First-principles data

SevenNet-l3i5 (machine-learned potential) predicts that CoSi in Pnma has a lowest optical phonon frequency at Γ (imaginary shown as negative) of 141.3 1/cm.
PET-MAD-S 1.6 (machine-learned potential) gives Pb2Mg2S3Se in Pmm2 a lowest optical phonon frequency at Γ (imaginary shown as negative) of -55.72 1/cm.
hybrid DFT (HSE06) predicts that Ba3HfZr2O9 in P-3m1, No. 164 has a lowest optical phonon frequency at Γ (imaginary shown as negative) of 85.78 1/cm.
DFT (PBEsol) predicts that orthorhombic NiGe in Pnma, No. 62 (+1.6% biaxial strain in the (010) plane) has a lowest optical phonon frequency at Γ (imaginary shown as negative) of 107.5 1/cm.
hybrid DFT (HSE06) gives IrCo7 in Fm-3m, No. 225 (on the lattice of IrRh7) a lowest optical phonon frequency at Γ (imaginary shown as negative) of 59.19 1/cm.
hybrid DFT (HSE06) predicts that BaZnGa2Al in I-4m2, No. 119 (-2% uniaxial strain along [001]) has a lowest optical phonon frequency at Γ (imaginary shown as negative) of 75.22 1/cm.
SevenNet-l3i5 (machine-learned potential) gives LaY2Al9 in R-3m, No. 166 a lowest optical phonon frequency at Γ (imaginary shown as negative) of 59.49 1/cm.
DFT (LDA) gives Mg2SbN in R-3m, No. 166 a lowest optical phonon frequency at Γ (imaginary shown as negative) of 49.81 1/cm.
rVV10 predicts that 3R-MoTe2 has a lowest optical phonon frequency at Γ (imaginary shown as negative) of 111.9 1/cm, an average lattice thermal conductivity at room temperature of 14.02 W/mK, a basal-plane (⊥ c) lattice thermal conductivity at room temperature of 19.87 W/mK and an average lattice thermal conductivity of the isotopically pure crystal at room temperature of 14.84 W/mK. In the lab, MoTe2 (P63/mmc) shows a thermal conductivity of 2.5 W/(m K) (single crystal, along c, 300 K, TDTR) and a thermal conductivity of 19 W/(m K) (single crystal, in the basal plane, 300 K, beam-offset TDTR).
SevenNet-0 (machine-learned potential) predicts that δ-WN in P-6m2 (+2% biaxial strain in the (10-10) plane) has a lowest optical phonon frequency at Γ (imaginary shown as negative) of 217.0 1/cm.
DFT (r2SCAN) predicts that Mg4SSe2Te in P-4m2, No. 115 (-1.6% uniaxial strain along [110]) has a lowest optical phonon frequency at Γ (imaginary shown as negative) of 53.19 1/cm, an orientationally averaged electronic relative permittivity ε_r,∞ of 4.376 and a static refractive index n(0) averaged over directions of 2.092.
DFT (LDA) predicts that CdSiBi2 in I-42d, No. 122 (-2% uniaxial strain along [100]) has a lowest optical phonon frequency at Γ (imaginary shown as negative) of 17.34 1/cm.
PET-OMat-S (machine-learned potential) gives Ag3Sb in Pmmn, No. 59 (+2.25% biaxial strain in the (010) plane, other dimensions held) a lowest optical phonon frequency at Γ (imaginary shown as negative) of 31.55 1/cm.
MACE-MPA-0 (machine-learned potential) gives ScZrTi2As2 in I4mm, No. 107 a lowest optical phonon frequency at Γ (imaginary shown as negative) of 114.0 1/cm.
DFT (r2SCAN) predicts that GaAl3P2Sb2 in P-4m2 (+1% uniaxial strain along [001]) has a lowest optical phonon frequency at Γ (imaginary shown as negative) of 58.19 1/cm.
EAM (force field) gives CoMo3 in Immm, No. 71 (+0.5% uniaxial strain along [001]) a lowest optical phonon frequency at Γ (imaginary shown as negative) of 134.9 1/cm.